Simulation summary

Within sX-LDA, wurtzite InAs (#186) (-4.5% biaxial strain parallel to (0001), zero out-of-plane strain) is found to have a calculated Eg^dir of 0.403 eV. Measurements on InAs (wurtzite, P63mc) find a band gap of 0.44 eV (nanostructure, 300 K, polarized photocurrent spectroscopy).